Calculated properties

formula  symmetry  theory  remark  volume [Å³ per atom]  experimental value
Sr₂RhAuC  P4/mmm  PET-OMat-S (machine-learned potential)  -  23  -
Ta5Ti3Si8  Cm  PET-OMAD-S (machine-learned potential)  -  15  -
Ta₄Cu₃  P6/mmm  mBEEF  -  15  -
Au₆CuAgSn₆  R3  PBEsol  -  22  -
Ba₂Ga₃Si  P-6m2  SevenNet-l3i5 (machine-learned potential)  -  28  -
Ti₃In  P4/mmm  PET-OMAD-S (machine-learned potential)  doubtful: it relaxed to a cell whose proportions differ from the given one's by over 8%  18  -
Hf3NiGe2  Pnma  PET-OMat-S (machine-learned potential)  -  18  -
Zr₅NiPt₂  P-4m2  EAM (force field)  -  20  -
yttrium pentaphosphide (YP₅)  P2₁/m  PBEsol  -  20  -
V₄MoSn  Amm2  MACE-MPA-0 (machine-learned potential)  -  15  -
Ti3Nb2  I4/mmm  r2SCAN+D3(BJ)  -  17  -
Pd₁₂AlCd₃  Im-3m  r2SCAN  -  16  -
CuAgSi4P6  Cm  PBEsol  -  18  -
Cs₂TlAs  Amm2  HSE06  -  45  -
ScPtZn  P-62m  PBEsol  -  17  -
Ti₁₂Al₆C₅N  P-31m  PET-OMat-S (machine-learned potential)  -  14  -
BaCaAg₂SeTeF₂  Imm2  HSE06  -  22  -
BNbO₄  F-43m  HSE06  -  18  BNbO4 (I41/amd): volume 8.81 Å³/atom (diffraction)
ZnWN₂  P6₃/mmc  r2SCAN  -  10  -
PtCu₂  P-3m1  SevenNet-l3i5 (machine-learned potential)  -  13  -
ordered Sn₀.₇₅Si₀.₂₅Se₂  C222  r2SCAN  -  27  -
IrCoGe₂Si₂  C2/m  PBEsol  -  15  -
Nb₃Se₄  P6₃/m  r2SCAN  -  22  volume 21.48 Å³/atom (diffraction)
LaY4Ag  P4/mmm  r2SCAN+SOC  -  31  -